Computed values

When chromium titanium zirconium nitride (Cr2TiZr2N5) in No. 160 is calculated with HISS (remark: not the ground state), the highest spin moment of any atom is 2.448 μB.

When a neutral Nb monovacancy (site 1 of 3) in Nb-Ru compound Nb7Ru in No. 139 (32-atom cell, Nb-rich) is calculated with HSE06 (remark: doubtful: it includes the strain energy of another functional's geometry), the defect formation enthalpy ΔH_f is 2.58 eV.

When the Ta-Mo compound TaMo2 in No. 123 is calculated with r2SCAN+SOC, the DOS near E_F (about ±0.2 eV) is 0.439 states/eV per atom.

When the (11-20) surface of ScZrP2 in R-3m (9.2 Å film) is calculated with r2SCAN, the average nearest-neighbor distance is 2.579 Å, the vertical distance between the film's topmost and bottommost nuclei is 7.662 Å and the smallest interatomic separation is 2.485 Å.

We ran HSE06 on a (110)-oriented surface of Ti-Ir-Pt compound Ti3Ir2Pt in No. 123 (8.1 Å film) and found that its DOS near E_F (about ±0.2 eV) is 0.683 states/eV per atom.

When a Sc atom occupying a Zr lattice site in zirconium iridium boride (Zr2Ir6B) in No. 123 (1 in 8) is calculated with PBEsol, the substitutional energy is 0.15 eV.

When a (110)-oriented surface of Mg-Sc-Pt-Au compound MgScPtAu in No. 216 (4.6 Å film) is calculated with HSE06 (remark: doubtful), the DOS near E_F (about ±0.2 eV) is 0.470 states/eV per atom.

We ran PBEsol on CsGeSbBr6 in No. 149 and found that its unit cell dimension a is 7.166 Å, its cell parameter along the c axis is 8.091 Å, its density is 3.723 g/cm³, its average nearest-neighbor distance is 2.880 Å and its smallest interatomic separation is 2.791 Å.

When the (001) surface of SrTeO4 in C2/c (6.2 Å film) is calculated with r2SCAN, the CBM depth below vacuum is 4.65 eV.

When a Sc atom occupying a Cu lattice site in delafossite CuYO2 in No. 166 (1 in 7) is calculated with PBEsol, the substitutional energy is -1.64 eV.

We ran r2SCAN+D3(BJ) on Ta4CN in C2/m and found that its DOS near E_F (about ±0.2 eV) is 0.378 states/eV per atom.

We ran r2SCAN on a neutral Y monovacancy in magnesium yttrium copper germanide (Mg3Y3CuGe2) in No. 189 (27-atom cell, from the pure elements) and found that its defect formation enthalpy ΔH_f is 3.08 eV.

We ran PBEsol on RuCo2 in Immm and found that its DOS near E_F (about ±0.4 eV) is 1.372 states/eV per atom.

When ScSr2O3F(100) surface in No. 129 (4.0 Å film) is calculated with SOGGA (remark: doubtful: it includes the strain energy of another functional's geometry), the E_surf is 0.74 J/m^2.

When a (100)-oriented surface of Sr-Au-Ag compound SrAu2Ag2 in No. 139 (6.2 Å film) is calculated with HSE06 (remark: doubtful), the DOS near E_F (about ±0.2 eV) is 0.314 states/eV per atom.

When a (001)-oriented surface of calcium cobalt fluoride (CaCoF4) in No. 88 (5.5 Å film) is calculated with HSE06, the net magnetic moment μ is 0.50 μ_B/atom.

When silver selenide (Ag5Se4) in No. 87 is calculated with r2SCAN, the DOS near E_F (about ±0.2 eV) is 0.460 states/eV per atom.

We ran PBEsol+U on barium uranium manganese oxide (Ba2UMnO6) in No. 225 and found that its highest spin moment of any atom is 4.143 μB.

When a neutral In monovacancy (site 1 of 3) in indium monotelluride in No. 12 (36-atom cell) is calculated with r2SCAN+D3(BJ), the mean outward NN displacement Δr around the defect is 0.124 Å and the maximum change in position of a host atom is 0.479 Å.

When a (100)-oriented surface of Ba-Mg-In compound BaMgIn3 in No. 119 (7.2 Å film) is calculated with r2SCAN, the average nearest-neighbor distance is 3.084 Å, the vertical distance between the film's topmost and bottommost nuclei is 5.182 Å and the smallest interatomic separation is 2.909 Å.

Experimentally, Sc2Se3 (Fddd) has a band gap of 2.13 eV. We ran HSE06 on scandium(III) selenide in No. 15 and found that its computed width of the largest electronic gap close to E_F is 1.401 eV and its computed highest occupied to lowest unoccupied eigenvalue gap is 1.401 eV.

We ran BLYP on the (001) surface of V2MoGe6 in C222 (19.7 Å film) (remark: doubtful: it includes the strain energy of another functional's geometry) and found that its E_surf is 0.61 J/m^2.

When the Ir-Cu compound Ir4Cu in No. 87 is calculated with HSE06, the single-crystal elastic constant C33 is 528.5 GPa, the single-crystal elastic constant C44 is 221.0 GPa and the polycrystalline Poisson's ratio ν (Hill average) is 0.268.

In experiments on MgZn2O3 (alloy, P63mc), the band gap is 3.99 eV (film, optical transmission). When a (110)-oriented surface of magnesium zinc oxide (MgZn2O3) in No. 20 (8.6 Å film) is calculated with SOGGA, the computed smallest direct gap is 1.342 eV.